KB3H8 (space group Cmcm), Ga substituting for B (4-fold site), 1 in 12 | r²SCAN | length of lattice vector b 8.188 Å | c-axis lattice parameter 7.939 Å | atomic volume change ΔΩ/Ω0 6.499 %
H6AlO4I (space group C2/c), Si substituting for Al, 1 in 4 | r²SCAN (remark: doubtful) | length of lattice vector b 13.95 Å
monoclinic K2BF6 (space group No. 8) | r²SCAN | length of lattice vector b 5.274 Å | conventional unit-cell parameter β 91.93 deg
orthorhombic Ca2SnTe3 (space group No. 71), Bi substitutional on Sn (Bi_Sn), 11.1% Bi | PBEsol (remark: doubtful: the k-mesh, or the interpolation on it, may be too coarse) | length of lattice vector b 6.328 Å | avg. dopant–NN distance (6 neighbors) 3.171 Å
Cd3SbClI2 (space group Pm), Br substituting for I (2-fold site), 1 in 8 | r²SCAN | length of lattice vector b 4.723 Å | c-axis lattice parameter 7.741 Å | avg. dopant–NN distance (2 neighbors) 2.644 Å | atomic volume change ΔΩ/Ω0 -0.253 %
monoclinic Ge4Se3Te (space group No. 11), two-dimensional crystal, 1 layer | r2SCAN+rVV10 (remark: doubtful: two programs disagree under rev-vdW-DF2) | length of lattice vector b 8.900 Å
monoclinic Ba3PtPd4Au4 (space group No. 3) | r²SCAN | length of lattice vector b 5.682 Å | ρ_calc 11.68 g cm⁻³ | average nearest-neighbor distance ⟨dNN⟩ 2.891 Å | conventional unit-cell parameter β 109.5 deg | mean Pt–neighbor distance (6 nearest neighbors) 2.858 Å
monoclinic Ni4AgPdSn8 (space group No. 12) | r²SCAN (remark: doubtful: the k-mesh, or the interpolation on it, may be too coarse) | length of lattice vector b 4.183 Å | c-axis lattice parameter 7.296 Å
triclinic BeSe8 (space group No. 1), far pair | rev-vdW-DF2 | length of lattice vector b 6.692 Å | c-axis lattice parameter 9.903 Å | minimum distance between the two beryllium atoms 3.638 Å
orthorhombic PbO2 (space group No. 62), Ir substitutional on Pb (Ir_Pb), 1 in 8 | r²SCAN | length of lattice vector b 3.498 Å | c-axis lattice parameter 5.555 Å | avg. dopant–NN distance (7 neighbors) 2.027 Å | atomic volume change ΔΩ/Ω0 -0.688 %
monoclinic Rb3LiAg2Sb2 (space group No. 6) | HSE06 | length of lattice vector b 6.081 Å | c-axis lattice parameter 6.787 Å | ρ_calc 4.188 g cm⁻³ | average nearest-neighbor distance ⟨dNN⟩ 3.076 Å | mean Sb–neighbor distance (2 nearest neighbors) 2.704 Å
monoclinic YSc3Al4N8 (space group No. 8), P substitutional on N (P_N) (site 5 of 8), 3.12% P | HSE06 (remark: doubtful: the cells may differ in a second way, such as a distortion that only some of them made, so their differences needn't come from the stated change) | length of lattice vector b 4.641 Å | atomic volume change ΔΩ/Ω0 4.659 %
monoclinic In7GaS8 (space group No. 6), Si substitutional on In (Si_In) (site 5 of 5), 14.3% Si | r²SCAN | length of lattice vector b 7.760 Å | c-axis lattice parameter 10.93 Å | avg. dopant–NN distance (4 neighbors) 2.370 Å | atomic volume change ΔΩ/Ω0 -9.158 %
orthorhombic AgNCO (space group No. 63) | rVV10 | length of lattice vector b 11.04 Å | c-axis lattice parameter 5.952 Å [experimental value: a = 3.88, b = 10.752, c = 5.804 Å (crystal structure redetermination, on the paper's own axes)]
monoclinic Ag15HgAl8 (space group No. 12) | r²SCAN (remark: doubtful: the k-mesh, or the interpolation on it, may be too coarse) | length of lattice vector b 11.56 Å
triclinic SrCl4 (space group No. 2), I substitutional on Cl (I_Cl) (site 3 of 4), 1 in 24 | r²SCAN (remark: doubtful) | length of lattice vector b 7.969 Å | c-axis lattice parameter 7.905 Å
monoclinic Ga3PAs2 (space group No. 12) | r²SCAN | length of lattice vector b 11.25 Å | c-axis lattice parameter 3.690 Å | ρ_calc 5.932 g cm⁻³ | average nearest-neighbor distance ⟨dNN⟩ 2.589 Å | mean Ga–neighbor distance (6 nearest neighbors) 2.632 Å
monoclinic TaS4 (space group No. 15), Sb substitutional on S (Sb_S) (site 4 of 4), 6.25% Sb | r2SCAN+D3(BJ) | length of lattice vector b 10.74 Å | c-axis lattice parameter 6.983 Å | avg. dopant–NN distance 2.466 Å | atomic volume change ΔΩ/Ω0 2.721 %
InSbSe3, Ti substituting for In in a sheet, 1 in 4 | r²SCAN | length of lattice vector b 6.867 Å | thickness t measured between outermost atomic centres 6.967 Å | avg. dopant–NN distance (6 neighbors) 2.675 Å
triclinic AgAu3Hg4Se2S2 (space group No. 1) | PBEsol (remark: doubtful) | length of lattice vector b 7.096 Å | c-axis lattice parameter 7.226 Å
monoclinic PdSeO3 (space group No. 12) | rVV10 | length of lattice vector b 7.054 Å | ρ_calc 5.068 g cm⁻³ | average nearest-neighbor distance ⟨dNN⟩ 1.812 Å | conventional unit-cell parameter β 122.5 deg | mean Se–neighbor distance (3 nearest neighbors) 1.768 Å [experimental value: a = 6.788, b = 7.03, c = 7.008 Å (single crystal, single-crystal X-ray diffraction, on the paper's own axes)]